Task: estimate the rev-vdW-DF2 result for ordered Sn0.5Ge0.5O (space group P4/nmm, tetragonal) (+1.5% equibiaxial strain in (001)).
Answer: lattice constant a 3.785 Å, lattice constant c 9.143 Å, density 5.662 g/cm³, mean distance to the nearest neighbour 2.179 Å, shortest distance from O to its first shell of neighbours 2.126 Å and longest distance from O to its first shell of neighbours 2.233 Å

Task: estimate the DFT (PBE) result for ordered Ga0.25In0.75N (space group Pm, monoclinic).
Answer: mean distance from the In site to its 4 nearest neighbours 2.175 Å

Task: estimate the r2SCAN meta-GGA result for N2 O1 Ti2 (space group I4/mmm, tetragonal).
Answer: volume 14.2 Å³/atom

Q: What does rSCAN give for an isolated sheet of S8 Sn3 Zr1 (biaxial strain ε_∥ = -2.4%)?
A: The electron affinity is 5.78 eV.

Q: What does DFT (PBEsol) give for Hf1 Si4 W1 (space group P2/c, monoclinic)?
A: The volume is 14.5 Å³/atom.

Q: What does SevenNet-0 (machine-learned potential) give for Fe2 Ni1 Pt1 (space group Pmmm, orthorhombic) (+3% equibiaxial strain in (001))?
A: The energy relative to the unstrained cell is 14.33 meV/atom and the mean in-plane stress, positive in tension is 6.163 GPa.

Q: What does TPSS give for Hg1 Mn1 S1 Se1 (space group Cm, monoclinic) (remark: doubtful: it includes the strain energy of another functional's geometry)?
A: The formation energy is -0.30 eV/atom.

Q: What does r2SCAN meta-GGA give for an isolated sheet of Bi1 S4 Sb1 Sn1 (remark: doubtful)?
A: The electron affinity is 5.13 eV.

As measured, MoTe2 (P63/mmc) has a highest zone-centre phonon of 290 cm⁻¹ (micro-Raman).
Task: estimate the rVV10 result for 2H-MoTe2 (remark: without LO-TO splitting).
Answer: highest zone-center phonon 273 cm-1

In the lab, AlSb (zincblende, F-43m) shows an electronic permittivity of 10.24 (from refractive index).
Task: estimate the DFT (PBE) result for wurtzite AlSb (space group P63mc) (remark: doubtful).
Answer: mean electronic relative permittivity 11.74

Q: What does WC give for Mn1 O6 Se2 (space group P21/c, monoclinic) (uniaxial strain ∥ [001]: -1.5%)?
A: The largest spin moment on one atom is 2.612 μB.

Q: What does DFT (PBE) give for Ca1 Os1 S3 (space group I4/mcm, tetragonal)?
A: The volume is 19.2 Å³/atom.

Q: What does DFT (PBEsol) give for C1 La3 Pb1 (space group Pm-3m, cubic)?
A: The lattice constant a is 5.167 Å, the density is 7.655 g/cm³ and the mean distance to the nearest neighbour is 2.798 Å.

Q: What does PBE+U give for HfGeO4 (space group P-421m)?
A: The electron effective mass is 0.39 m_e.

Q: What does DFT (PBEsol) give for MgInAlO4 (space group Imma) (on the lattice of CdInAlO4)?
A: The calculated band gap is 1.92 eV.

Q: What does PET-MAD-S 1.6 (machine-learned potential) give for YSc6InN8 (space group C2/m) (at 6 GPa)?
A: The volume is 11.6 Å³/atom.

Task: estimate the MACE-MPA-0 (machine-learned potential) result for an isolated sheet of P1 S3 Ti1.
Answer: formation energy -0.76 eV/atom

Q: What does DFT (PBE) give for Cr1 Si1 (space group P63/mmc, hexagonal) (collinear AFM, moments changing sign from one (0001) plane to the next)?
A: The largest spin moment on one atom is 1.730 μB and the energy relative to the ferromagnetic start is 5.58 meV per Cr atom.

Q: What does r2SCAN meta-GGA give for gamma-Li3VO4 (uniaxial strain ∥ [001]: -1.5%)?
A: The lattice constant a is 10.85 Å, the lattice constant b is 6.321 Å, the lattice constant c is 4.972 Å, the density is 2.646 g/cm³, the mean distance to the nearest neighbour is 1.796 Å and the shortest distance from O to its first shell of neighbours is 1.714 Å.

Task: estimate the DFT (PBEsol) result for ordered In0.75Ga0.25S (space group Cmmm, orthorhombic).
Answer: formation energy -0.46 eV/atom

Q: What does DFT (PBEsol) give for an isolated sheet of S4 V1 W1 (biaxial strain ε_∥ = +0.8%)?
A: The density of states within about 0.2 eV of the Fermi level is 0.479 states/eV per atom, the energy relative to the unstrained cell is 1.881 meV/atom and the mean in-plane stress, positive in tension is 1.261 N/m.

Task: estimate the HSE06@PBE result for SrAl2ZrO6 (space group P4/mmm) (at 2 GPa).
Answer: calculated band gap 3.64 eV

Q: What does r2SCAN meta-GGA give for In6 N1 P3 Sb2 (space group P3m1, trigonal)?
A: The formation energy is -0.11 eV/atom.

Task: estimate the r2SCAN meta-GGA result for In1 N6 Sc4 Y1 (space group Cm, monoclinic).
Answer: hole mass (harmonic mean over directions) 0.426 m_e

Q: What does DFT (PBE) give for ordered Ga1.5Al0.5O3 (space group Cm, monoclinic) (uniaxial strain ∥ [010]: -3.6%)?
A: The energy relative to the unstrained cell is 12.64 meV/atom and the uniaxial stress, positive in tension is -10.64 GPa.

Q: What does MACE-MPA-0 (machine-learned potential) give for Ag1 Au1 In2 Pd2 (space group P3m1, trigonal) (remark: without LO-TO splitting)?
A: The highest zone-center phonon is 146 cm-1.

Q: What does rev-vdW-DF2 give for C3 Ge1 Si3 Sn1 (space group P3m1, trigonal) (under an applied pressure of 3 GPa)?
A: The density of states within about 0.2 eV of the Fermi level is 0.226 states/eV per atom.

Q: What does DFT-LDA give for Ni1 Si1 (space group Pmmn, orthorhombic) (remark: doubtful: it includes the strain energy of another functional's geometry)?
A: The energy relative to the Pnma structure is 57.41 meV/atom.

Task: estimate the DFT (PBEsol) result for Li2 Nb1 O6 V1 (space group R-3, rhombohedral) (same cell size and shape as Li2TaNbO6) (remark: doubtful).
Answer: hole mass (harmonic mean over directions) 2.526 m_e

Task: estimate the GW (G0W0@PBEsol) result for 2H-AgAlO2 (+1% equibiaxial strain in (0001)).
Answer: calculated smallest direct gap 3.753 eV

Q: What does AM05 give for Cr2 Se3 (space group R-3, rhombohedral)?
A: The magnetic moment is 0.00 μB/atom.

Task: estimate the SevenNet-0 (machine-learned potential) result for Co1 Ni1 Si2 Zr1 (space group I-4m2, tetragonal).
Answer: bulk modulus 171 GPa